{"formula": "cubic Ga4Ir3Co", "sg": "Im-3m, cubic", "xc": "BEEF-vdW", "magnetization M [μB/atom]": 0.07}
{"formula": "cubic PuSi", "sg": "Pm-3m, cubic", "xc": "GAM", "magnetization M [μB/atom]": 2.78, "lab value": "PuSi (Pnma): saturation moment per atom 0.165 μB (saturation magnetisation)"}
{"formula": "tetragonal PtPd3CoMn5", "sg": "P4mm, tetragonal", "xc": "DFT-r2SCAN", "magnetization M [μB/atom]": 2.34}
{"formula": "orthorhombic Co2Mo3Fe9", "sg": "Amm2, orthorhombic", "xc": "DFT-PBEsol", "magnetization M [μB/atom]": 1.44}
{"formula": "FeCoPtPd", "sg": "Pmmm", "xc": "PBEsol+SOC", "magnetization M [μB/atom]": 1.35}
{"formula": "trigonal VMnNaF6", "sg": "P312, trigonal", "xc": "EV93", "magnetization M [μB/atom]": 0.78}
{"formula": "VSTe", "sg": "P2/m", "xc": "DFT (LDA)", "magnetization M [μB/atom]": 0.00}
{"formula": "orthorhombic Co6Ru5Mn", "sg": "Cmmm, orthorhombic", "xc": "DFT-HSE06", "magnetization M [μB/atom]": 1.88}
{"formula": "triclinic NiPd4Mn", "sg": "P-1, triclinic", "xc": "DFT-r2SCAN", "magnetization M [μB/atom]": 0.22}
{"formula": "trigonal VSeTe", "sg": "P-3m1, trigonal", "xc": "HSE06+D3(BJ)", "magnetization M [μB/atom]": 0.35}
{"formula": "tetragonal NiFe2Mn", "sg": "P4/mmm, tetragonal", "xc": "DFT-r2SCAN", "magnetization M [μB/atom]": 2.47}
{"formula": "monoclinic Ni5Co2Fe5", "sg": "C2/m, monoclinic", "xc": "DFT-HSE06", "magnetization M [μB/atom]": 1.86}
{"formula": "hexagonal MoV2Te6", "sg": "P-6m2, hexagonal", "xc": "DFT-r2SCAN", "magnetization M [μB/atom]": 0.22}
{"formula": "MnPd2Co", "sg": "I4/mmm", "xc": "DFT-PBEsol", "magnetization M [μB/atom]": 1.53}
{"formula": "rhombohedral RhKF6", "sg": "R-3, rhombohedral", "case": "-1% biaxial strain in the (10-10) plane", "xc": "DFT-HSE06", "magnetization M [μB/atom]": 0.25}
{"formula": "monoclinic Ni6PdMn2", "sg": "C2/m, monoclinic", "xc": "LDA (VWN)", "magnetization M [μB/atom]": 1.09}
{"formula": "rhombohedral H4MnAs3NS6", "sg": "R3, rhombohedral", "case": "+1.5% biaxial strain in the (0001) plane", "xc": "DFT-HSE06", "magnetization M [μB/atom]": 0.33}
{"formula": "MnCo2Pb", "sg": "Fm-3m", "case": "-1.5% uniaxial strain along [001]", "xc": "MS-B86bl", "magnetization M [μB/atom]": 1.33}
{"formula": "tetragonal Zn2NiCo11Ru2", "sg": "I4/mmm, tetragonal", "case": "-1% biaxial strain in the (001) plane", "xc": "DFT-PBEsol", "magnetization M [μB/atom]": 0.73}
{"formula": "tetragonal Bi2CuFeAg2O8", "sg": "P-4, tetragonal", "xc": "OFR2", "magnetization M [μB/atom]": 0.22}
{"formula": "cubic Ir3CeB", "sg": "Pm-3m, cubic", "case": "-2.4% biaxial strain in the (001) plane", "xc": "DFT-PBEsol", "magnetization M [μB/atom]": 0.01}
{"formula": "MnZn13", "sg": "C2/m", "xc": "DFT-PBEsol", "magnetization M [μB/atom]": 0.08}
{"formula": "orthorhombic Al4AgMn3", "sg": "Pmmm, orthorhombic", "xc": "MS-B86bl", "magnetization M [μB/atom]": 0.90}
{"formula": "cubic PtMn3", "sg": "Pm-3m, cubic", "case": "spins parallel", "xc": "DFT (LDA)", "remark": "doubtful", "magnetization M [μB/atom]": 0.21}
{"formula": "cubic ZnIrCrTi", "sg": "F-43m, cubic", "case": "-3% uniaxial strain along [001], other dimensions held", "xc": "DFT-PBEsol", "magnetization M [μB/atom]": 0.73}
{"formula": "monoclinic CrSeSO8", "sg": "Cm, monoclinic", "xc": "r²SCAN+D3(BJ)", "magnetization M [μB/atom]": 0.18}
{"formula": "tetragonal Pd2FeTi", "sg": "I4/mmm, tetragonal", "xc": "HSEsol", "magnetization M [μB/atom]": 0.74}
{"formula": "monoclinic FeLa2MgO6", "sg": "C2/m, monoclinic", "xc": "MS-B86bl", "magnetization M [μB/atom]": 0.20}
{"formula": "tetragonal Co2Fe4SiGe", "sg": "P-4m2, tetragonal", "xc": "DFT-r2SCAN", "magnetization M [μB/atom]": 1.39}
{"formula": "Ti10Mn8FeRu", "sg": "I4/mmm", "xc": "DFT-r2SCAN", "remark": "doubtful", "magnetization M [μB/atom]": 0.34}
{"formula": "PbMnCdF6", "sg": "P312", "xc": "BEEF-vdW", "magnetization M [μB/atom]": 0.56}
{"formula": "rhombohedral VCr3MgS8", "sg": "R3m, rhombohedral", "xc": "DFT-PBEsol", "magnetization M [μB/atom]": 0.69}